DFT results

Co3NiSi8 (space group Pm-3m), (110) biaxial strain, ε = +3%
functional: HSE06
DOS near EF (about ±0.4 eV): 0.243 states/eV per atom
total energy per atom referenced to zero strain: 17.09 meV/atom
average in-plane normal stress (+ tensile, − compressive): 7.357 GPa

TeSeO6 (space group R-3), under uniaxial strain of +1.2% in the [0001] direction
functional: PBEsol
total energy per atom referenced to zero strain: 1.064 meV/atom
uniaxial stress (+ tensile, − compressive): 2.708 GPa

Mn7Ir (space group I4/mmm)
functional: r²SCAN
remark: doubtful
lowest optical phonon frequency at Γ (imaginary shown as negative): 116.8 1/cm

Cs2PbZn2Se3S (space group Cm)
functional: r2SCAN+rVV10
formation enthalpy: -1.1 eV atom⁻¹

L12 Fe3Ga (space group Pm-3m)
functional: r²SCAN
cell length a: 3.641 angstrom
theoretical density: 8.162 g/cc
average nearest-neighbor distance ⟨dNN⟩: 2.575 angstrom
shortest Ga–neighbor distance in the first coordination shell: 2.575 angstrom
largest Ga–ligand distance in the first coordination shell: 2.575 angstrom
lab value: a = 3.679 Å (diffraction)

Ta2Ni4Al3Ga3 (space group I4/mmm)
functional: LDA
remark: doubtful: it includes the strain energy of another functional's geometry
formation enthalpy: -0.5 eV atom⁻¹

B5As2Sb3 (space group Imm2)
functional: GW (G0W0@r2SCAN)
calculated band-gap energy: 1.3 eV

Ir2PtNiAl2 (space group P4mm)
functional: r²SCAN
formation enthalpy: -0.6 eV atom⁻¹

Bi2AsSe2 (space group C2/m)
functional: r²SCAN
formation enthalpy: -0.3 eV atom⁻¹

KCuO (space group I4/mmm), +1.5% biaxial strain in the (001) plane
functional: HSE06
remark: without LO-TO splitting
highest optical phonon frequency at Γ: 587 1/cm

Rb2ThAu2Se4 (space group C2/m)
functional: r2SCANh
calculated lowest direct band-gap energy E_dir: 1.758 eV

MgZnGe2O6 (space group C2/c)
functional: vdW-DF-cx
remark: doubtful
reciprocal of the direction-averaged inverse hole effective mass: 2.391 m₀

InAlS3 (space group R3m), (0001) biaxial strain, ε = +2.25%
functional: LDA
total energy per atom referenced to zero strain: 8.131 meV/atom
average in-plane normal stress (+ tensile, − compressive): 2.691 GPa

Hf2ZnGa (space group Fm-3m)
functional: HSE06
DOS near EF (about ±0.2 eV): 0.604 states/eV per atom
mean carrier speed at the Fermi energy: 4.925 10⁵ m/s

Ca4PCl5 (space group C2/m)
functional: r²SCAN
average volume per atom: 27 Å³ per atom

Sb2O2Se (space group P2_1/m)
functional: r2SCAN+D3(BJ)
formation enthalpy: -0.9 eV atom⁻¹